Simulation summary

[PBE] Co-Cu-Al compound CoCuAl2 [P4/mmm, tetragonal], P = 2.5 GPa: average DOS within approximately ±0.2 eV of the Fermi level = 0.373 states/eV per atom, Fermi-surface average of vF = 5.669 10⁵ m/s, spin polarization near the Fermi level = 2.28 %, largest local magnetic moment (spin contribution) = 0.498 μB
[PBEsol] Ag3Sb3Bi2 [Pm, monoclinic], P = 1.5 GPa: average DOS within approximately ±0.2 eV of the Fermi level = 0.408 states/eV per atom
[PBEsol] L12-ordered PtFe3: average DOS within approximately ±0.2 eV of the Fermi level = 1.159 states/eV per atom, Fermi-surface average of vF = 3.153 10⁵ m/s, spin polarization near the Fermi level = -38.96 %, largest local magnetic moment (spin contribution) = 2.585 μB; vs measured: ordered moment = 2.7 μB (for Fe)
[PBEsol] nickel iron oxide (NiFe3O6) [R3, rhombohedral] (remark: doubtful): average DOS within approximately ±0.2 eV of the Fermi level = 0.713 states/eV per atom, spin polarization near the Fermi level = -95.20 %, largest local magnetic moment (spin contribution) = 1.060 μB
[PBE] rutile WO2 [P42/mnm]: average DOS within approximately ±0.2 eV of the Fermi level = 0.252 states/eV per atom
[BLYP] Ni2NH [P-4m2, tetragonal], P = 16 GPa (remark: doubtful): average DOS within approximately ±0.2 eV of the Fermi level = 0.228 states/eV per atom
[PBE] Ir-Co compound IrCo2 [C2/c, monoclinic], -0.75% equibiaxial strain in (001) (remark: doubtful): average DOS within approximately ±0.2 eV of the Fermi level = 1.357 states/eV per atom
[PBE+D3(BJ)] platinum telluride (Pt2Te3) [R-3m, rhombohedral], +3.6% axial strain in the [0001] direction: average DOS within approximately ±0.2 eV of the Fermi level = 0.283 states/eV per atom, E_strain = 5.395 meV per atom, longitudinal stress in uniaxial tension (+) or compression (−) = 1.948 GPa
[PBEsol] ZnTe [P63/mmc], at 1 GPa: average DOS within approximately ±0.2 eV of the Fermi level = 0.274 states/eV per atom, Fermi-surface average of vF = 5.861 10⁵ m/s
[optB86b-vdW] zirconium vanadium carbide (ZrVC2) [R-3m, rhombohedral]: average DOS within approximately ±0.2 eV of the Fermi level = 0.456 states/eV per atom, Fermi-surface average of vF = 3.909 10⁵ m/s
[PBE] SiC [P6_3/mmc, hexagonal], +1% axial strain in the [11-20] direction: average DOS within approximately ±0.2 eV of the Fermi level = 0.112 states/eV per atom, E_strain = 1.353 meV per atom, longitudinal stress in uniaxial tension (+) or compression (−) = 5.208 GPa
[LDA] rock-salt ScN: average DOS within approximately ±0.2 eV of the Fermi level = 0.035 states/eV per atom